Computed values

With r2SCAN meta-GGA, we obtain for La2Ni3 (Cmce) a cell volume per atom of 18.9 Å^3/atom. Experimentally, it has a volume of 19.68 Å³/atom (diffraction).

Calculations on Pt4Sn6As3Te3 (R3) with r2SCAN meta-GGA yield an enthalpy of formation of -0.41 eV per atom.

With r2SCANh, we obtain for Li2MgS2 (R3m) an enthalpy of formation of -1.57 eV per atom.

With r2SCAN+D4, we obtain for half-Heusler HfRhBi a net spin moment of 0.00 Bohr magnetons per atom.